{"compound": "monoclinic S1 Se2 Sn2 Te1", "space_group": "Pm", "method": "DFT-PBEsol", "calculated band gap Eg [eV]": 0.00}
{"compound": "triclinic Ge3 N8 Si2 Sn1", "space_group": "P1", "method": "PBE+D3(BJ)", "calculated band gap Eg [eV]": 1.81}
{"compound": "wolframite-type ScTaO4", "space_group": "P2/c", "method": "GW (G₀W₀@PBEsol)", "calculated band gap Eg [eV]": 5.81}
{"compound": "cubic H1 Li1 (001) surface", "space_group": "Fm-3m", "system": "slab thickness = 16.1 Å", "method": "PBEsol+D3(BJ)", "calculated band gap Eg [eV]": 2.21}
{"compound": "rhombohedral ordered In0.5Al0.5Sb", "space_group": "R3m", "method": "HSE06@PBE", "calculated band gap Eg [eV]": 1.26}
{"compound": "tetragonal Al2 Mn1 Ni1", "space_group": "P4/mmm", "method": "DFT-PBE", "calculated band gap Eg [eV]": 0.00}
{"compound": "Rh (111) surface", "system": "slab thickness = 6.5 Å", "method": "PBEsol+SOC", "calculated band gap Eg [eV]": 0.00, "measured": "bulk Rh (Fm-3m): band gap 0 eV (a metal, no gap)"}
{"compound": "InNbSi2", "space_group": "R3m", "system": "(11-20) surface, 6.9 Å film", "method": "DFT (LDA)", "calculated band gap Eg [eV]": 0.00}
{"compound": "chalcopyrite In0.5Ga0.5P (110) surface", "space_group": "I-42d", "system": "slab thickness = 8.0 Å", "method": "DFT-PBEsol", "calculated band gap Eg [eV]": 1.23, "measured": "In0.5Ga0.5P (phase not stated): band gap 1.83 eV (p-type layer in tandem cell)"}
{"compound": "BiSbTe3", "space_group": "R3m", "system": "sheet, 3 layers", "method": "LDA+SOC", "calculated band gap Eg [eV]": 0.00}
{"compound": "4H-SiC", "method": "HSE06@PBE", "calculated band gap Eg [eV]": 3.17, "measured": "band gap 3.3 eV (4H)"}
{"compound": "hexagonal Bi1 Cu1 (11-20) surface", "space_group": "P63/mmc", "system": "slab thickness = 11.1 Å", "method": "DFT-r2SCAN", "calculated band gap Eg [eV]": 0.00, "measured": "bulk Bi1 Cu1 (NiAs type, P63/mmc): band gap 0 eV (a metal, no gap)"}
{"compound": "tetragonal Hf2 Pd1 (100) surface", "space_group": "I4/mmm", "system": "slab thickness = 6.5 Å", "method": "r2SCAN+D3(BJ)", "calculated band gap Eg [eV]": 0.00}
{"compound": "PbSb2O6-type SrSb2O6", "space_group": "P-31m", "system": "(11-20) surface, 10.7 Å film", "method": "DFT-PBE", "calculated band gap Eg [eV]": 2.00, "measured": "bulk SrSb2O6 (P-31m): band gap 5.0 eV (powder, optical)"}
{"compound": "orthorhombic Cr1 O6 W1", "space_group": "Imma", "method": "DFT-r2SCAN", "calculated band gap Eg [eV]": 0.00}
{"compound": "rhombohedral Sb2 Te3", "space_group": "R-3m", "system": "two-dimensional structure, 3-layer", "method": "DFT-HSE06", "calculated band gap Eg [eV]": 0.43, "measured": "bulk Sb2 Te3 (rhombohedral, R-3m): band gap 0.3 eV"}
{"compound": "YZnAsO", "space_group": "P4/nmm", "method": "HSE06@PBE", "calculated band gap Eg [eV]": 1.90, "measured": "band gap 1.9 eV (optical)"}
{"compound": "rock-salt AgCl (110) surface", "space_group": "Fm-3m", "system": "slab thickness = 15.4 Å", "method": "DFT-PBE", "calculated band gap Eg [eV]": 0.94, "measured": "bulk AgCl (rock salt, Fm-3m): band gap 3.25 eV (indirect)"}
{"compound": "rhombohedral ordered Si0.5Sn0.5 (0001) surface", "space_group": "R-3m", "system": "13.7 Å film with H-terminated surfaces", "method": "DFT-PBEsol", "calculated band gap Eg [eV]": 0.58}
{"compound": "monoclinic Se1 Te1", "space_group": "C2", "method": "rSCAN", "calculated band gap Eg [eV]": 0.55, "measured": "Se0.5Te0.5 (alloy, P3121): optical gap 0.75 eV (approximate, nominal composition, optical absorption)"}
{"compound": "monoclinic Cl3 Li2 N3 Na1 Sc3 (010) surface", "space_group": "Cm", "system": "slab thickness = 15.0 Å", "method": "HSEsol", "calculated band gap Eg [eV]": 3.85}
{"compound": "CdMgS2", "space_group": "P3m1", "system": "(11-20) surface, 6.1 Å film", "method": "HSE06@PBE", "calculated band gap Eg [eV]": 3.57}
{"compound": "rock-salt BaS", "space_group": "Fm-3m", "system": "(110) surface, 20.2 Å film", "method": "DFT-HSE06", "calculated band gap Eg [eV]": 2.54, "measured": "bulk BaS (Fm-3m): band gap 4.0 eV"}
{"compound": "α-cristobalite-like CO2", "method": "DFT (LDA)", "calculated band gap Eg [eV]": 6.50}